DFT results

[optB86b-vdW] monoclinic Ti3S4Te2 (C2/m): density of states within about 0.2 eV of the Fermi energy = 0.308 states/eV per atom
[r²SCAN] tetragonal Sc2In3Ga2N7 (I4mm), under 6 GPa: dilatation ΔV/V = -2.768 %
[HSE06+D3(BJ)] C4H8N10O8 (P-1), +3% biaxial strain in the (001) plane (remark: doubtful): electron effective mass = 5.76 m₀
[MACE-MPA-0 (machine-learned potential)] B2 AgSc (Pm-3m): volume = 20 Å³/atom [experiment: volume = 19.86 Å³/atom (diffraction)]
[PET-OMat-S (machine-learned potential)] trigonal Cd2ZnS2Te (P3m1), -0.75% [1-100] uniaxial strain: volume = 27 Å³/atom
[HSE] monoclinic Mg4SSe2Te (C2): calculated density = 3.197 g/cm3, ⟨d_NN⟩ = 2.542 angstrom, cell parameter a = 6.009 angstrom, lattice constant b = 17.94 angstrom, lattice parameter c = 11.99 angstrom, conventional unit-cell parameter β = 90.01 deg
[r²SCAN] KAlHf2O6 (Amm2): E_form = -3.1 eV/atom
[PET-OMat-S (machine-learned potential)] Ir2CoPtSi2 (P3m1): B_0 = 220 GPa
[PET-OMat-S (machine-learned potential)] Ta2FeIr3 (Cmmm), on the lattice of V2FeIr3: modulus of rigidity (Hill average) = 200.7 GPa, Hill-averaged Young's modulus = 525.7 GPa, polycrystalline Poisson's ratio ν (Hill average) = 0.310, longitudinal sound velocity v_l (polycrystalline) = 5.945 km s⁻¹, polycrystalline transverse sound velocity = 3.120 km s⁻¹, elastic Debye temperature θ_D = 437.9 K
[GGA-PBEsol] YPt2Pb (P63/mmc): E_form = -0.8 eV/atom
[LDA] β-brass (CuZn), biaxial ε_∥ = -0.75%, (111) plane: density of states within about 0.2 eV of the Fermi energy = 0.229 states/eV per atom, avg. Fermi velocity v_F = 13.30 10⁵ m/s, strain energy E_s = 1.377 meV atom⁻¹, avg. in-plane stress (+ = tension) = -2.852 GPa
[HSE] TaW3Cu2 (Cmmm), -3% uniaxial strain along [010]: volume = 15 Å³/atom